Simulation summary

crystal  space group  system  theory  remark  result  measured
AgCo4Ti3  P3m1  -  EAM (force field)  -  stiffness matrix element C44 44.21 GPa; ν_H 0.348; longitudinal sound velocity v_l (polycrystalline) 5.355 km s⁻¹; polycrystalline transverse sound velocity 2.586 km s⁻¹; θ_D^el 355.4 K  -
Yb4SiSe3  P2/c  -  HSE12s  doubtful  density of states N(E) averaged over approximately E_F ± 0.4 eV 0.434 states/eV per atom  -
Pt2MoTe6  C2/m  -  rev-vdW-DF2  -  formation energy from the elements -0.18 eV/atom  -
SnGeO4  Cmmm  -2.4% biaxial strain in the (100) plane  GW (G0W0 from HSE06)  -  calculated electronic band gap 4.29 eV  -
phi-In2Ag  -  +0.5% uniaxial strain along [110]  r2SCAN  doubtful: the k-mesh, or the interpolation on it, may be too coarse  strain-induced change in total energy -0.050 meV atom⁻¹; uniaxial stress (tension positive) 0.001 GPa  -
Bi2O2Se (bismuth oxyselenide)  I4/mmm  -  HISS+SOC  -  calculated min. direct gap 1.764 eV; hole effective mass (harmonic mean over directions) 0.449 m_0  hole mass 2.41 m_e (single crystal, longitudinal, ARPES)
ZrMo3  Fm-3m  on the lattice of TiMo3  PBEsol  -  density of states N(E) averaged over approximately E_F ± 0.2 eV 0.718 states/eV per atom; average electron speed at the Fermi level 6.774 10⁵ m/s; Voigt–Reuss–Hill shear modulus 101.3 GPa; Young's modulus E in the Hill approximation 272.9 GPa; stiffness matrix element C11 485.5 GPa; stiffness matrix element C12 201.4 GPa  -
SnMo2S3Se3  P3m1  -  HSE12s  -  calculated electronic band gap 0.00 eV  -